Calculated properties

vdW-DF3-opt1 predicts that LaAuCu4 (F-43m) has a volume of 15.5 Å3/atom.
LDA gives NaBeP (#194) a volume of 16.3 Å3/atom.
PBEsol predicts that Sn3PO4F3 (#146) (remark: doubtful) has a volume of 17.1 Å3/atom. When it is measured, the volume is 17.34 Å³/atom (diffraction).
r2SCAN predicts that BaLaNb2O6 (#123) has a volume of 13.6 Å3/atom.
MACE-MPA-0 (machine-learned potential) gives Hf2ZrRu3Fe3Si3 (#44) a volume of 14.0 Å3/atom.
PBEsol predicts that CaPd2Zn2 (#139) has a volume of 18.3 Å3/atom.
PBEsol predicts that CdZrCu4 (#216) has a volume of 14.0 Å3/atom.
PET-MAD-S 1.6 (machine-learned potential) gives CGe2Pb3Si2 (#8) a volume of 24.8 Å3/atom.
PET-OMat-S (machine-learned potential) gives SnSi2Ge3 (#119) (-2% uniaxial strain along [001]) a volume of 24.2 Å3/atom.
vdW-DF predicts that PbBrI (#12) has a volume of 41.5 Å3/atom.
r2SCAN predicts that Si4GeSn3 (Cm) has a volume of 25.6 Å3/atom.
r2SCAN+rVV10 gives Bi2CrInO6 (#146) a volume of 13.0 Å3/atom.